Computed values

With PBEsol, we obtain for alpha-mercurous molybdate in #15 a computed E_g (direct) of 1.728 eV.
Calculations on C₂H₁₂B₂N₂ in #14 with DD-RSH-CAM yield a computed E_g (direct) of 9.973 eV.
As measured, unstrained ScNbO4 (monoclinic wolframite-type, P2/c) has a band gap of 4.8 eV (powder, UV-vis diffuse reflectance). With evGW0@r2SCAN, we obtain for ScNbO4 in Cmmm (+1.6% uniaxial strain along [100]) a computed E_g (direct) of 3.879 eV.
With HSE06, we obtain for ordered GeZnS₁.₅Te₀.₅ in #8 (with the lattice vectors of Ge₂Sn₂S₃Te) a computed E_g (direct) of 1.372 eV.
With rev-vdW-DF2, we obtain for AsOFCl₂ in #14 (P = 2 GPa) a computed E_g (direct) of 2.791 eV.
Calculations on CsKGe2Sb2 in P3m1 (on the lattice of CsKGe2As2) with HSE06 yield a computed E_g (direct) of 1.348 eV and a median of the energy distribution of optical transitions of 3.783 eV.
With DD-r2SCANH, we obtain for cesium hexafluorotantalate (CsTaF₆) in #148 (with the lattice vectors of TlTaF₆) a computed E_g (direct) of 12.68 eV.
With HSE06, we obtain for MgCdZn4Te6 in P3m1 a computed E_g (direct) of 1.860 eV.
With HSE06, we obtain for YAgSSe in #4 (P = 8 GPa) a computed E_g (direct) of 1.784 eV.
Calculations on vanadyl phosphate (VPO₅) in #129 (initial symmetry P4/nmm) with HSE06 (remark: doubtful: it relaxed to a cell whose proportions differ from the given one's by over 8%) yield a computed E_g (direct) of 3.458 eV, a Voigt–Reuss–Hill shear modulus of 28.32 GPa, an isotropic Young's modulus in the Voigt–Reuss–Hill (VRH) scheme of 70.68 GPa, an elastic tensor component C11 of 264.2 GPa, an elastic tensor component C12 of 94.02 GPa and an elastic tensor component C13 of 6.89 GPa.
With r2SCAN+D3(BJ), we obtain for CdSbO₂F in #11 (under uniaxial strain of +1% in the [010] direction) a computed E_g (direct) of 2.568 eV.
Calculations on C₆H₁₂N₃OP in #160 (P = 2 GPa) with PBEsol+D3(BJ) yield a computed E_g (direct) of 4.002 eV.
With PBEsol, we obtain for barium zinc tungstate (Ba₂ZnWO₆) in #225 (with the lattice vectors of Sr₂ZnWO₆) a computed E_g (direct) of 3.249 eV.
With rVV10, we obtain for C7H4Cl2O in P21 a computed E_g (direct) of 2.526 eV.
With HSE06+D3(BJ), we obtain for C₂₀H₈N₂S₄ in #4 (P = 6 GPa) a computed E_g (direct) of 2.189 eV and an orientationally averaged effective hole mass (harmonic average) of 1.196 m₀.
Calculations on WTeO₆ in #191 (under biaxial strain of -1.2% in the (112̄0) plane) with PBE0@PBE yield a computed E_g (direct) of 2.871 eV.